1. Sc3Pt2Au (P4/mmm), neutral gold-on-platinum antisite, 24-atom simulation cell, with respect to the elemental phases: PET-OMat-S (machine-learned potential) defect formation enthalpy ΔHf 0.88 eV
2. Zr2GaSb3 (P-4m2), neutral Ga-on-Zr antisite, 24-atom cell: r²SCAN DOS near EF (about ±0.4 eV) 0.463 states/eV per atom
3. Ba2LaAg6, (10-10) slab, t_film ≈ 7 Å, surface ∥ parent {11-20}_hex, Hg replacing the outermost Ag: GGA-PBEsol ⟨dNN⟩ 2.992 Å, distance between the outermost atomic planes 4.923 Å, nearest-neighbor distance between a substituted site and the rest of the film 2.822 Å
4. BaPbI (R-3m): vdW-DF-cx calculated band gap 0.00 eV
5. La2Pd3InSn4 (P-4m2), neutral interstitial indium, 30-atom supercell: GGA-PBEsol DOS near EF (about ±0.4 eV) 0.416 states/eV per atom
6. CoAg3C6N6 (P-31m), neutral nitrogen-on-carbon antisite, 32-atom supercell: r²SCAN calculated largest eigenvalue gap in the neighborhood of the Fermi level 1.345 eV, calculated energy gap between occupied and unoccupied states 1.345 eV
7. Nb4Ag3 (P6/mmm): GGA-PBEsol ΔEf 0.28 eV/atom
8. CaPdNi3B (P6/mmm), Al substituting for B, 1 in 6: GGA-PBEsol substitution energy 1.51 eV
9. HfTaNbC3 (P4mm), neutral hafnium monovacancy (site 1 of 2), 48-atom supercell: r²SCAN average outward movement of the atoms coordinating the defect site 0.056 Å, maximum host-atom displacement Δr_max 0.115 Å
10. Zr5Sn3 (P63/mcm), Al substituting for Sn, 1 in 12: DFT-LDA DOS near EF (about ±0.4 eV) 0.659 states/eV per atom
11. Ba2TaN3 (C2/c), (001) slab, 6.6 Å thick: HSE12s calculated band gap 2.53 eV
12. cassiterite (stannic oxide), nickel substituting for tin, substitution level 1/8: TM calculated largest eigenvalue gap in the neighborhood of the Fermi level 0.472 eV, calculated energy gap between occupied and unoccupied states 0.259 eV [measured: undoped SnO2 (P42/mnm): band gap = 3.5 eV (approximate)]
13. SnAu (Pm-3m), (110) slab, 7.4 Å thick: MS0 WF 4.48 eV
14. ZnVO3 (P-1), (001) slab, 5.0 Å thick: r²SCAN ionisation energy 5.30 eV
15. Sr4Pt2Au (R-3m): DFT-LDA DOS near EF (about ±0.2 eV) 0.582 states/eV per atom
16. Ga4Al2BP7 (R3m), neutral gallium monovacancy (site 3 of 4), 56-atom simulation cell, with respect to the elemental phases: r2SCAN+D4 (remark: doubtful) defect formation enthalpy ΔHf 4.48 eV
17. In4NP3 (Pmm2), neutral nitrogen monovacancy, 32-atom supercell: CAM-B3LYP (remark: doubtful: the moment doesn't fit the electron count, so bands are partly filled on this k-mesh) calculated largest eigenvalue gap in the neighborhood of the Fermi level 0.442 eV, calculated energy gap between occupied and unoccupied states 0.000 eV, total magnetic moment per cell 0.750 μB, largest on-site spin moment 0.053 μB
18. Nb3VGa2C2 (P3m1), germanium substituting for gallium (next to 6 Ga, 3 Nb and 3 V), substitution level 1/8: r²SCAN length of lattice vector a 3.101 Å, c 13.26 Å, average distance from the dopant site to its 12 nearest neighbors 2.917 Å, ΔV_atom/V_atom -0.087 %
19. BeCu2Br4 (I-42m): SCAN+rVV10 me* 0.28 m₀
20. molybdenum(V) fluoride (MoF5) (C2/c), neutral fluorine monovacancy (site 2 of 3), 36-atom supercell: PBEsol0 calculated largest eigenvalue gap in the neighborhood of the Fermi level 2.832 eV, calculated energy gap between occupied and unoccupied states 1.782 eV, total magnetic moment per cell 7 μB, largest on-site spin moment 1.125 μB
21. Sc4RhPd2In (R-3m), neutral indium-on-palladium antisite, 32-atom simulation cell, with respect to the elemental phases: optB88-vdW (remark: doubtful: it includes the strain energy of another functional's geometry) defect formation enthalpy ΔHf 1.28 eV
22. TaNbC2 (P-6m2), tin substituting for niobium, substitution level 1/8: r²SCAN length of lattice vector a 3.699 Å, c 4.464 Å, average distance from the dopant site to its 5 nearest neighbors 2.201 Å, ΔV_atom/V_atom 0.983 %
23. BaAu3Si (I4mm), (100) slab, 9.3 Å thick: HSE DOS near EF (about ±0.2 eV) 0.410 states/eV per atom
24. Cd2STe (Pmn21), neutral cadmium monovacancy (next to 3 S and 1 Te), 32-atom supercell: r²SCAN average outward movement of the atoms coordinating the defect site -0.082 Å, maximum host-atom displacement Δr_max 0.320 Å
25. Ba2PrSbO6 (R-3), neutral Pr vacancy, 40-atom cell: GGA-PBEsol total magnetic moment per cell 3 μB, largest on-site spin moment 1.075 μB
26. L10 NiPt (P4/mmm): GGA-PBEsol DOS near EF (about ±0.4 eV) 1.518 states/eV per atom, spin polarisation of the electronic states near the Fermi level -32.71 %, largest on-site spin moment 0.683 μB [measured: Ni0.5Pt0.5 (alloy, Fm-3m): ordered moment = 0.28 μB (for Ni, magnetic diffuse neutron scattering)]
27. MoSTe (P-6m2), bismuth substituting for tellurium, substitution level 1/8: r2SCAN+D3(BJ) length of lattice vector a 3.316 Å, c 13.39 Å, average distance from the dopant site to its 3 nearest neighbors 2.864 Å, ΔV_atom/V_atom -0.185 %
28. RhBiSe (P213), (001) surface, 12.6 Å film: optB86b-vdW ionisation energy 4.72 eV
29. TlCdBr3 (Pnma), (010) slab, 6.1 Å thick: HSE ionisation energy 7.36 eV
30. 4H hexagonal elemental silver, antimony on a lattice site (site 1 of 2), substitution level 1/36: r2SCAN+SOC (remark: doubtful) substitution energy 0.12 eV
31. Sc3BiTe2 (I4/mmm), (001) slab, 8.8 Å thick: PET-OMAD-S (machine-learned potential) surface energy per unit area 0.49 J/m2
32. ZrTiI4, freestanding sheet: HSE ionisation energy 4.46 eV